Task: estimate the DFT-HSE06 result for SrBaKRbI<sub>6</sub> (space group No. 146).
Answer: computed E<sub>g</sub> (direct) 5.053 eV

Task: estimate the PET-OMat-S (machine-learned potential) result for Al<sub>4</sub>Co<sub>6</sub>VMn (space group No. 139).
Answer: Voigt–Reuss–Hill shear modulus 98.04 GPa, VRH Young's modulus 247.7 GPa, maximum zone-centre phonon frequency ω<sub>max</sub> of the modelled cell 371.3 cm-1, formation energy referenced to the P4/mmm phases of MnCo<sub>3</sub>Al<sub>2</sub> and VCo<sub>3</sub>Al<sub>2</sub> -19.58 meV per atom, Hill-averaged Poisson ratio 0.263 and polycrystalline longitudinal sound velocity 6.751 km/s

Q: What does GFN1-xTB (tight binding) give for In<sub>6</sub>P<sub>3</sub>SbAs<sub>2</sub> (space group No. 8) (remark: without LO-TO splitting)?
A: The highest optical phonon frequency at Γ is 338 cm-1.

Q: What does DFT-r2SCAN give for InAl3N4 (space group P3m1) (+0.8% biaxial strain in the (0001) plane)?
A: The strain energy is 1.691 meV per atom and the half-trace of the in-plane stress tensor (compression negative) is 3.071 GPa.

Q: What does vdW-DF give for HgZn<sub>2</sub>Mg<sub>3</sub>S<sub>6</sub> (space group No. 156)?
A: The m<sub>e</sub>* is 0.22 m0.

Task: estimate the GW (G₀W₀@r²SCAN) result for ScBaSiF (space group No. 129) (biaxially strained by +1.5% in the (100) plane).
Answer: computed energy gap 1.67 eV

Q: What does DFT-PBEsol give for Pb<sub>7</sub>S<sub>2</sub>Se<sub>2</sub>Te<sub>3</sub> (space group No. 166)?
A: The bulk modulus K is 51 GPa.

Q: What does DFT-PBEsol give for Zn<sub>2</sub>CdRbKSe<sub>4</sub> (space group No. 8)?
A: The lowest zone-centre optic mode frequency (negative when imaginary) is 31.74 cm-1, the average ε<sub>∞</sub> is 5.822 and the directionally averaged long-wavelength refractive index is 2.413.

Q: What does HSE12 give for Fe<sub>3</sub>WSi<sub>2</sub> (space group No. 123) (uniaxial ε_[100] = +1.5%, ε<sub>⊥</sub> = 0)?
A: The average DOS within approximately ±0.2 eV of the Fermi level is 0.242 states/eV per atom, the strain energy is 4.046 meV per atom and the stress along the uniaxial loading direction (positive for tension) is 8.222 GPa.

When unstrained CeO2 (fluorite, Fm-3m) is measured, the band gap is 3.23 eV (diffuse reflectance).
Task: estimate the M05 result for ceria (cerium(IV) oxide) (space group No. 225) (ε_[001] = +1.5%, uniaxial).
Answer: computed energy gap 4.38 eV

Q: What does DFT-PBEsol give for V<sub>2</sub>MgS<sub>4</sub> (space group No. 12)?
A: The average DOS within approximately ±0.2 eV of the Fermi level is 0.477 states/eV per atom, the Voigt–Reuss–Hill shear modulus is 52.72 GPa, the VRH Young's modulus is 132.0 GPa, the Hill-averaged Poisson ratio is 0.252, the polycrystalline longitudinal sound velocity is 6.493 km/s and the transverse elastic wave velocity in the polycrystal is 3.737 km/s.

Q: What does DFT (LDA) give for RuSi2 (space group I4/mcm) (on the lattice of CoSi2)?
A: The average DOS within approximately ±0.2 eV of the Fermi level is 0.585 states/eV per atom.

Task: estimate the DFT (LDA) result for reidite (zirconium orthosilicate) (biaxially strained by +2.4% in the (001) plane).
Answer: computed E<sub>g</sub> (direct) 4.032 eV

Q: What does DFT-HSE06 give for Ni<sub>3</sub>RuLu<sub>2</sub> (space group No. 166) (biaxially strained by -1.2% in the (10-10) plane)?
A: The atomic volume is 15.0 Å3/atom.

Task: estimate the DFT-PBEsol result for Ga<sub>5</sub>In<sub>2</sub>P<sub>3</sub>As<sub>4</sub> (space group No. 160).
Answer: E<sub>f</sub> -0.29 eV per atom

Task: estimate the DFT-r2SCAN result for Na2Li2SnO4 (space group C2/m).
Answer: E<sub>f</sub> -1.92 eV per atom

Task: estimate the DFT-r2SCAN result for NiTi<sub>2</sub>H<sub>2</sub> (space group No. 139).
Answer: computed energy gap 0.00 eV

Q: What does MACE-MPA-0 (machine-learned potential) give for Cd4Sn2SeTe5 (space group P3m1)?
A: The Voigt–Reuss–Hill shear modulus is 16.94 GPa, the VRH Young's modulus is 45.01 GPa, the C11 is 66.47 GPa, the C12 is 33.80 GPa, the C13 is 32.62 GPa and the C33 is 63.42 GPa.

Task: estimate the DD-RSH-CAM result for tetragonal Mo2CaBaO8 (space group I-4, no. 82).
Answer: computed energy gap 6.89 eV

Q: What does DFT-HSE06 give for SnLa<sub>2</sub>MgO<sub>6</sub> (space group No. 148) (ε_[0001] = +0.8%, uniaxial)?
A: The atomic volume is 12.9 Å3/atom.

Experimentally, In0.5Ga0.5N (alloy, wurtzite, P63mc) has a band gap of 1.75 eV (film, 295 K, optical absorption).
Task: estimate the DFT-HSE06 result for ordered In<sub>0.5</sub>Ga<sub>0.5</sub>N (space group No. 166) (under biaxial strain of +1.6% in the (10-10) plane, other dimensions fixed).
Answer: computed E<sub>g</sub> (direct) 1.591 eV

Task: estimate the rVV10 result for Se<sub>4</sub>O<sub>9</sub> (space group No. 148) (remark: without LO-TO splitting).
Answer: highest optical phonon frequency at Γ 733 cm-1

Task: estimate the DFT-HSE06 result for MoVSi<sub>4</sub> (space group No. 12) (in the TaMoSi<sub>4</sub> lattice).
Answer: computed energy gap 0.00 eV

Q: What does HISS give for InTi<sub>2</sub>TaB (space group No. 123)?
A: The lowest zone-centre optic mode frequency (negative when imaginary) is 120.1 cm-1.